Calculated properties

Within r²SCAN, La<sub>3</sub>Cu<sub>4</sub>Ge<sub>4</sub> in Immm is found to have a ΔH<sub>f</sub> of -0.6 eV per atom. Within r²SCAN, ZrZnGe in I4/mmm is found to have a ΔH<sub>f</sub> of -0.6 eV per atom. Within r²SCAN, Tl2RuBr2F4 in P-1 is found to have a ΔH<sub>f</sub> of -1.6 eV per atom. Within r2SCAN+rVV10, Rb3ZrS3 in C2/m is found to have a ΔH<sub>f</sub> of -1.5 eV per atom. monoclinic TlCuMnS3 in P21/m, monoclinic was studied in r²SCAN, where its ΔH<sub>f</sub> equals -0.6 eV per atom. CaLa<sub>2</sub>Sc<sub>2</sub>In<sub>5</sub> in P4/mbm was studied in r²SCAN, where its ΔH<sub>f</sub> equals -0.5 eV per atom. CaPd2Al3 in Cmcm was studied in r²SCAN, where its ΔH<sub>f</sub> equals -0.7 eV per atom. Within r²SCAN, Hf<sub>2</sub>TiBi<sub>2</sub> in Cmc2<sub>1</sub> is found to have a ΔH<sub>f</sub> of -0.2 eV per atom. Within r2SCAN+rVV10, PdF<sub>2</sub> in P2<sub>1</sub>/c is found to have a ΔH<sub>f</sub> of -1.4 eV per atom. Experimentally, PdF2 (P42/mnm) has a formation enthalpy of -1.71 eV per atom (at 298 K, by solution calorimetry). Cs<sub>2</sub>AgScCl<sub>6</sub> in Fm-3m was studied in r2SCAN+rVV10, where its ΔH<sub>f</sub> equals -2.2 eV per atom. PbCuVO<sub>4</sub>(OH) in Pnma was studied in r²SCAN, where its ΔH<sub>f</sub> equals -1.7 eV per atom. Within r²SCAN, Zr<sub>6</sub>IrIn<sub>2</sub> in P-62m is found to have a ΔH<sub>f</sub> of -0.5 eV per atom.